[revTPSS] Al4P3As (Amm2): cell volume per atom = 21 Å3/atom
[r²SCAN] Au4Al5Ga3 (P-43m): cell volume per atom = 18 Å3/atom
[MEAM (force field)] L10 FePt: cell volume per atom = 13 Å3/atom [measured: volume = 13.80 Å³/atom (diffraction)]
[GGA-PBE] LuSc3S4 (Pm-3m): cell volume per atom = 18 Å3/atom